Calculated properties

formula  symmetry  measured  method  calculated band gap [eV]
Sr3AlO4F  I4/mcm, No. 140  -  HSE06  5.92
ZnTh(BO3)2  P-4n2, No. 118  -  HSE06  5.91
LaMnSiF  R-3m, No. 166  -  r²SCAN  0.00
Mn5FeZn2C2  P4/mmm, No. 123  -  r²SCAN  0.00
cubic LaAlO3  Pm-3m  LaAlO3 (R-3c): band gap = 5.6 eV (single crystal, optical measurement)  DD-r2SCANH with spin-orbit coupling  5.76
zinc-blende LiCl  -  LiCl (NaCl structure, Fm-3m): band gap = 9.4 eV  HSE06  7.38
LiF  R-3m, No. 166  LiF (Fm-3m): band gap = 14.2 eV (bulk)  r²SCAN  10.16
KCo2S2  I4/mmm  -  r²SCAN  0.00
RaFe2AsP  I4mm, No. 107  -  PBE  0.00
CsLiCl2  P4/nmm, No. 129  -  HSE06  6.49
K3Mn2Cl7  I4/mmm  -  r2SCAN+U  4.71
SrCa(OH)4  I41/a, No. 88  -  HSE06  6.18
CsLi2Cl3  Immm, No. 71  -  HSE06  6.73
BaSrAlO2(BO3)  P4bm, No. 100  -  HSE06  4.90
CaZnOSe  P63mc  -  HSE06  3.24
MnNi3Ga  I4mm, No. 107  -  r²SCAN  0.00
Sr2FeZn3As4  P3m1, No. 156  -  r²SCAN  0.00
KCoO2  I-42d  -  r2SCAN+U  1.30
antifluorite Li2Te  -  -  HSE06  3.20
YZnAsO  P63mc, No. 186  YZnAsO (P4/nmm): band gap = 1.9 eV (optical)  r²SCAN  1.56
MnCo4SiB2  I4/mcm, No. 140  -  r²SCAN  0.00
Mn4Os2TlTe2  I4/mmm, No. 139  -  r²SCAN  0.00
BaSrB2O5  P4/nbm  -  DD-r2SCANH with spin-orbit coupling  7.77
CdCl2-type MnCl2  -  -  r2SCAN+U+rVV10  3.92